First-principles data

DFT-PBEsol predicts that Tl2AsBi (space group I-42d, #122) (remark: without LO-TO splitting) has a highest-frequency Γ mode without LO–TO splitting of 176 cm⁻¹. DFT-r2SCAN predicts that MnFe2Pd (space group I4/mmm, #139) (remark: not the ground state; without LO-TO splitting) has a highest-frequency Γ mode without LO–TO splitting of 262 cm⁻¹. GFN1-xTB (tight binding) gives GeSi5C2 (space group Amm2, #38) (under an applied pressure of 4.5 GPa) (remark: without LO-TO splitting) a highest-frequency Γ mode without LO–TO splitting of 552 cm⁻¹. DFT-PBEsol gives CdCN2 (space group I-42d) (on the lattice of ZnCN2) (remark: without LO-TO splitting) a highest-frequency Γ mode without LO–TO splitting of 2092 cm⁻¹. DFT-PBEsol predicts that Sr2CN2Cl2 (space group C2/m, #12) (remark: without LO-TO splitting) has a highest-frequency Γ mode without LO–TO splitting of 2045 cm⁻¹. PET-OMAD-S (machine-learned potential) gives YAuTe2 (space group R-3m) (remark: without LO-TO splitting) a highest-frequency Γ mode without LO–TO splitting of 216 cm⁻¹. PET-OMAD-S+D3(BJ) (machine-learned potential) gives rhombohedral potassium niobate (uniaxial strain ∥ [1-100]: +0.5%) (remark: doubtful: the cells may differ in a second way, such as a distortion that only some of them made, so their differences needn't come from the stated change; without LO-TO splitting) a highest-frequency Γ mode without LO–TO splitting of 556 cm⁻¹. In experiments on unstrained KNbO3 (R3m), the highest zone-centre phonon is 600 cm⁻¹ (A1(TO) frequency). DFT-r2SCAN gives Mg2EuAs2 (space group P-3m1) (remark: without LO-TO splitting) a highest-frequency Γ mode without LO–TO splitting of 273 cm⁻¹. SevenNet-0 (machine-learned potential) gives WMnFeAl (space group F-43m, #216) (remark: without LO-TO splitting) a highest-frequency Γ mode without LO–TO splitting of 338 cm⁻¹. vdW-DF2 predicts that Na2AuF (space group R-3m) (remark: doubtful: it relaxed to a cell whose proportions differ from the given one's by over 8%; without LO-TO splitting) has a highest-frequency Γ mode without LO–TO splitting of 253 cm⁻¹. DFT-PBEsol predicts that In3AsSb2 (space group Pmm2, #25) (remark: without LO-TO splitting) has a highest-frequency Γ mode without LO–TO splitting of 206 cm⁻¹. MACE-MPA-0 (machine-learned potential) predicts that Mg2Cu3P (space group R-3m) (remark: without LO-TO splitting) has a highest-frequency Γ mode without LO–TO splitting of 323 cm⁻¹.